Computed values

Compound  Symmetry  System  lab value  Functional  Result
CuAu7  C2/m, #12  temperature: 800  -  PET-MAD  mean α_L (300–800 K) from uMLIP molecular dynamics 25.6 ×10⁻⁶ K⁻¹
TiTcCo2  Fm-3m  -  -  DFT (PBE)  highest magnetic moment on any atom 1.58 μ_B; volume magnetization μ_0M 0.92 T; magnitude of the spin polarization at the Fermi level 12 %; energy of the lowest non-ferromagnetic order relative to the ferromagnetic state 51 meV per magnetic atom
ilmenite AgSbO3  R-3  -  band gap = 2.5 eV (ilmenite, ceramic, 300 K, spectroscopic ellipsometry)  r²SCANh  calculated bandgap energy 1.62 eV
LiCoP2O7  P1, #1  -  -  r²SCAN+U  highest magnetic moment on any atom 3.09 μ_B; volume magnetization μ_0M 0.00 T; energy of the lowest non-ferromagnetic order relative to the ferromagnetic state -16 meV per magnetic atom